DFT results

r2SCAN run on Y2BiO2 (space group I4/mmm), (101) surface finished: E_surf = 0.85 J m-2
r²SCAN+rVV10 run on (0 1 0) Ca₅Ge₃O₁₁ surface (space group P1̄) finished: E_surf = 0.98 J m-2
r2SCAN run on (1 0 1) Au₃Ba₂Pb₅ surface (space group Ibam) finished: E_surf = 0.44 J m-2
r²SCANh run on In₇Mg₁₆N₃₂P₈Y (space group Cm) finished: formation enthalpy = -0.92 eV/atom
HSE06 run on LaNbO4 (space group I41/a) finished: calculated smallest direct band-gap energy Eg,dir = 5.91 eV, mass density = 5.80 g/cm^3, E_compound − E_competing phases = -84 meV/atom; vs observed: LaNbO4 (C2/c): optical gap 4.35 eV (from a fit that allows for excitons, at an unstated temperature, by diffuse reflectance, on a powder); LaNbO4 (monoclinic, C2/c): density 5.906 g/cm³ (powder, X-ray density, XRD unit cell)
r²SCAN+U ΔSCF, scaled to measurement run on ClSSr (space group Immm) finished: estimated lowest 4f→5d absorption energy of Ce³⁺ = 2.77 eV
r2SCAN run on ordered Cd₀.₂₅Zn₀.₇₅Se (space group P4̄3m), interstitial Fe atom (remark: may include the filling of a band) finished: binding energy (BE) of one additional Fe atom = -3.39 eV
r²SCAN+rVV10 run on TaTe4 (space group P4/mcc) finished: rigidity modulus = 25 GPa, Young's modulus (Y) = 62 GPa
r2SCAN run on Co₃Ga₂Mn₃ (space group Pmmm) finished: elongation of the Wulff shape = 1.02, particle flatness (Wulff model) = 1.05, mean surface energy of the equilibrium morphology = 1.757 J m-2, formation energy at a particle size of 5 nm = -0.028 eV/atom, sphericity of the equilibrium crystal shape = 0.93
r²SCAN+U run on BFeHO₉P₂Rb (space group P2₁/c), neutral O vacancy finished: vacancy-induced change in total magnetic moment = 0.00 Bohr magnetons
r2SCAN run on (1 1 1̄) O₉Ru₃Sr surface (space group P2₁/m) finished: E_surf = 0.74 J m-2
r2SCAN run on Sr2Rh3Ge (space group R-3m) finished: bulk modulus K = 109 GPa
the study of adsorption in HSE06+D4 (starting from r²SCAN's structures) run on (1 0 1) GeNiZr surface (space group Pnma) finished: hydrogen adsorption energy E_ads at the HSE06-D4 level = -1.24 eV, OH adsorption energy (HSE06+D4) = -2.35 eV, E_ads(H) − E_ads(OH) (HSE06+D4) = 1.10 eV
r²SCAN+rVV10 run on ordered PtSe₀.₂₅S₀.₇₅ (space group P4̄m2) finished: volume per atom = 19.1 Å³/atom
PBEsol run on perovskite SrIrO3 (space group Pnma) finished: bulk modulus K = 192 GPa; vs observed: bulk modulus 187.1 GPa
r²SCAN+rVV10 run on (2 1 1) InKTe₂ surface (space group I4/mcm) finished: E_surf = 0.37 J m-2